DFT results

indium cobalt bismuth sulfide InCo$_{3}$BiS$_{2}$ [R-3m], biaxial ε$_{∥}$ = +3%, (0001) plane | DFT (PBE) | net magnetization: 0.13 Bohr magnetons per atom
ordered InSe$_{0.5}$S$_{0.5}$ [R3m] | PBE+D3(BJ) | a-axis length: 3.949 Å | lattice parameter c: 24.43 Å | calculated density: 5.143 g/cm^3 | mean NN distance: 2.592 Å
IrCo$_{3}$GeSi$_{3}$ [R3], pressurized to 7.5 GPa | r2SCAN meta-GGA | volume: 11.3 Å³/atom
Hf$_{4}$Mo$_{2}$BN [P-3m1] | DFT (PBE) | volume: 16.1 Å³/atom
Pb$_{2}$ZnS$_{2}$Se [Cm] | PET-OMat-S (machine-learned potential) (remark: doubtful: the cell's symmetry or starting geometry may have kept it from a lower structure) | volume: 25.0 Å³/atom
TaAl [P4/mmm] | revPBE | volume: 16.9 Å³/atom
InGaS2 [I222] | mBJ | calculated smallest direct gap: 0.601 eV
indium selenide InSe, two-dimensional crystal, in-plane ε$_{xx}$ = ε$_{yy}$ = -0.75% | DFT-LDA | calculated smallest direct gap: 1.407 eV
Hf3S2Te3Se, sheet | DFT-LDA | work function Φ: 5.09 eV
KZnErH6 [P3m1] | MACE-MPA-0 (machine-learned potential) (remark: not the ground state) | lowest zone-center optical phonon frequency (negative if imaginary): -635.6 cm-1
Lu-Mn-Al compound LuMn$_{4}$Al$_{8}$ [I4/mmm] | DFT (PBE) | near-Fermi-level density of states (DOS, window half-width ≈ 0.4 eV): 0.664 states/eV per atom
nickel silicide NiSi [Pmmn], uniaxial strain ∥ [100]: -2.25%, transverse dimensions constant | r2SCAN meta-GGA | near-Fermi-level density of states (DOS, window half-width ≈ 0.2 eV): 0.245 states/eV per atom | ⟨v$_{F}$⟩: 6.161 10⁵ m/s | total energy per atom referenced to zero strain: 4.079 meV atom⁻¹ | tension-positive uniaxial stress: -4.850 GPa
Sn$_{2}$Ge$_{3}$SiN$_{8}$ [Cm], (001)-plane biaxial strain: +1.5%, cell clamped out of plane | DFT (PBEsol) (remark: without LO-TO splitting) | highest-frequency Γ mode without LO–TO splitting: 826 cm-1
niobium phosphide NbP [I4$_{1}$md] | PET-OMAD-S (machine-learned potential) (remark: without LO-TO splitting) | highest-frequency Γ mode without LO–TO splitting: 373 cm-1 [lab value: highest zone-centre phonon = 391 cm⁻¹ (single crystal, Raman at room temperature)]
wurtzite GaSb [P63mc] | r2SCAN meta-GGA | stiffness matrix element C33: 122.6 GPa | stiffness matrix element C44: 27.47 GPa | Poisson's ratio from the Hill-averaged bulk and shear moduli: 0.248 | empirically predicted hardness H$_{V}$: 4.906 GPa | longitudinal sound speed in the polycrystalline material: 4.194 km/s | transverse wave speed c$_{T}$ in a polycrystalline solid: 2.426 km/s [lab value: GaSb (F-43m): microindentation hardness = 4.48 GPa, longitudinal speed of sound = 4.26 km/s (298 K), transverse speed of sound = 2.52 km/s; GaSb (zincblende, F-43m): Poisson's ratio = 0.31]
ordered Sn$_{0.2}$Si$_{0.8}$C [P3m1], biaxial ε$_{∥}$ = +1.5%, (0001) plane | GFN1-xTB (tight binding) | total energy per atom referenced to zero strain: 7.782 meV atom⁻¹ | mean biaxial stress (tension positive): 6.964 GPa
Ti$_{2}$CN [P4/mmm], using the Zr$_{2}$CN cell parameters | DFT (PBE) | mean NN distance: 2.327 Å | average Ti-site bond length (6 nearest neighbors): 2.327 Å
GeZr$_{2}$O$_{6}$ [C222] | MACE-MPA-0+D3(BJ) (machine-learned potential) (remark: without LO-TO splitting) | highest-frequency Γ mode without LO–TO splitting: 874 cm-1
wurtzite-stannite Ag$_{2}$ZnSnS$_{4}$ | DFT-LDA (remark: doubtful: it includes the strain energy of another functional's geometry) | heat of formation: -0.40 eV per atom
ordered Ge$_{0.875}$Si$_{0.125}$ [Cmm2], biaxial ε$_{∥}$ = +1%, (001) plane | DFT (PBEsol) | volume: 22.9 Å³/atom
TiSnS$_{3}$Se [P3m1], (0001)-plane biaxial strain: +2.4%, cell clamped out of plane | DFT-LDA | total energy per atom referenced to zero strain: 12.22 meV atom⁻¹ | mean biaxial stress (tension positive): 3.747 GPa
Hf-Ni-Al compound HfNiAl$_{2}$ [I4/mmm], pressurized to 4.5 GPa | DFT (PBEsol) | near-Fermi-level density of states (DOS, window half-width ≈ 0.2 eV): 0.625 states/eV per atom
lead bismuth selenide Pb$_{7}$Bi$_{4}$Se$_{13}$ [C2/m] | DFT-LDA | volume: 27.6 Å³/atom [lab value: volume = 28.80 Å³/atom (300 K, diffraction)]
silver gold bromide AgAuBr$_{2}$ [P3m1] | PET-MAD-S 1.6+D3(BJ) (machine-learned potential) | volume: 26.8 Å³/atom